Calculated properties

| formula | symmetry | system | theory | remark | calculated band gap [eV] | measured |
|---|---|---|---|---|---|---|
| K₂CuC₂O₆ | Fdd2 | at 9 GPa | HISS | - | 5.00 | - |
| TaSe₅ | Cmcm | +0.5% biaxial strain in the (100) plane | HSE06+D3(BJ) | - | 0.00 | - |
| KScTe₂ | R-3m | on the lattice of RbScTe2 | HSE06 | - | 1.64 | - |
| SnNb₂O₆ (tin niobate) | C2/c | -3.6% uniaxial strain along [100] | HSE12 | - | 2.73 | unstrained SnNb2O6 (C2/c): optical gap 2.33 eV (roughly, with about 2.45 eV in most powders from a flux, at an unstated temperature, by diffuse reflectance) |
| InSeI (indium selenide iodide) | P3m1 | - | MS2 | - | 1.80 | - |
| orthorhombic beryllium silicon nitride | - | -1.5% biaxial strain in the (010) plane, other dimensions held | HSE06 | - | 6.49 | - |
| L12 Ni₃In | - | spins alternating (111) planes | PBEsol | - | 0.00 | Ni3In (P63/mmc): band gap 0 eV (a metal, no gap) |
| Lu₂Co₃NiSi₄ | Ibam | Ibam order with 50% unlike pairs | PBEsol | - | 0.00 | - |
| SNF₃ | Pnma | at 4 GPa | HSE06+D3 | - | 6.42 | - |
| Sn4Pb2STe5 | P3m1 | +3% uniaxial strain along [11-20] | mBEEF | doubtful: the cells may differ in a second way, such as a distortion that only some of them made, so their differences needn't come from the stated change | 0.34 | - |
| CoPd | Pm-3m | - | mBEEF | - | 0.00 | Pd0.5Co0.5 (alloy): band gap 0 eV (metallic, no gap) |
| LiMgPtBi | F-43m | - | HSE06 | - | 0.00 | - |